trigonal Cu₂Ag₇ [P3̄1m, No. 162], at 3 GPa; GGA-PBEsol; computed electronic band gap 0.00 eV
Ni2Pd4Cu3Sn3 [P3m1], at 2 GPa; GGA-PBEsol; computed electronic band gap 0.00 eV
orthorhombic TlVF₈ [Amm2, No. 38]; DSH; computed electronic band gap 5.43 eV
As2Te3 [C2/m]; r²SCAN+D3(BJ) (remark: doubtful: a label or description may not fit the structure that was computed); computed electronic band gap 0.29 eV [lab value: As2Te3 (amorphous): optical gap 0.83 eV (300 K, liquid quenched)]
tetragonal Sr₃Ga₂Cu₂O₅Se₂ [I4/mmm, No. 139], -0.5% uniaxial strain along [100]; HSE; computed electronic band gap 1.09 eV
Mg4S2I3Br [Cm], on the lattice of Mg4Se2I3Br; HSE06+D3(BJ); computed electronic band gap 3.45 eV
V2Pd3Zn [P4/mmm]; r²SCAN; computed electronic band gap 0.00 eV
C6H8N2O2 [P21/c], -1% biaxial strain in the (010) plane; DFT-LDA; computed electronic band gap 2.24 eV
Ni3In2Te2 [C2/m], on the lattice of Ni3Bi2Te2; WC; computed electronic band gap 0.00 eV
AlB2-type ZrB₂ [P6/mmm, No. 191], -3% uniaxial strain along [1-100]; HSEsol; computed electronic band gap 0.00 eV
cubic HfO₂ [Pa3̄, No. 205]; M06-SX; computed electronic band gap 6.08 eV [lab value: HfO2 (monoclinic, P21/c): band gap 5.7 eV]
monoclinic C₈H₆S₂ [P2₁/c, No. 14], +3.6% shear strain between [001] and [010]; CAM-B3LYP; computed electronic band gap 6.17 eV
orthorhombic CaZrO₃, +1.6% uniaxial strain along [010], other dimensions held; r²SCAN; computed electronic band gap 4.56 eV
AlSe2 [P-1]; TASK; computed electronic band gap 1.83 eV
monoclinic PS [C2/m, No. 12], on the lattice of AsS; rVV10; computed electronic band gap 0.00 eV
TiRe3S4Se4 [P3m1]; HSE06+D3(BJ); computed electronic band gap 0.00 eV
hexagonal BaCo₂Si [P6₃/mmc, No. 194], -1.2% biaxial strain in the (0001) plane; HSE; computed electronic band gap 0.00 eV
tetragonal Mn₂CoAl₃ [P4/mmm, No. 123]; DFT-LDA (remark: doubtful: it relaxed to a cell whose proportions differ from the given one's by over 8%); computed electronic band gap 0.00 eV
trigonal Ti₃PtS₆Se₂ [P3m1, No. 156]; HSE06+D3(BJ) (remark: doubtful); computed electronic band gap 0.42 eV
monoclinic MnC₂N₂S₂ [C2/m, No. 12], spins up-up-down; B3PW91; computed electronic band gap 3.71 eV [lab value: MnC2N2S2 (C2/m): band gap 4.2 eV (powder, diffuse reflectance)]
trigonal Yb₂O₂S [P3̄m1, No. 164], at 3 GPa; r²SCAN (remark: doubtful: two programs disagree under PBEsol; 4f levels left out); computed electronic band gap 3.56 eV
Pb5SnS6 [C2/m]; HSE; computed electronic band gap 0.62 eV
Rh2AgGe [Fm-3m]; r²SCAN; computed electronic band gap 0.00 eV
orthorhombic Cs₄Ca₄AsPSb₂ [Aem2, No. 39]; PBE0; computed electronic band gap 2.88 eV
monoclinic CaAg₂GeS₃Se [P2₁, No. 4], on the lattice of SrAg2GeS3Se; HSE; computed electronic band gap 1.46 eV
B20 MnSi [P2₁3, No. 198], -0.5% biaxial strain in the (110) plane; GGA-PBEsol; computed electronic band gap 0.00 eV [lab value: unstrained MnSi (P213): band gap 0 eV (a metal, no gap)]
orthorhombic CS₂ [Pnma, No. 62], at 1.5 GPa; HSE06+D3; computed electronic band gap 3.62 eV
orthorhombic AgHg₂InS₄ [Pmn2₁, No. 31]; r²SCANh+SOC; computed electronic band gap 0.93 eV
tetragonal Cd₂GeSiN₄ [I4̄2m, No. 121], on the lattice of Zn2GeSiN4; r²SCAN (remark: doubtful); computed electronic band gap 1.75 eV
rhombohedral Ni₃GaVSe₈ [R3m, No. 160], on the lattice of Mn3GaVSe8; HSE; computed electronic band gap 0.00 eV
GeSeS [P4/mbm]; HSE; computed electronic band gap 0.00 eV
monoclinic CrAuTe₄ [P2/m, No. 10]; mTASK; computed electronic band gap 0.00 eV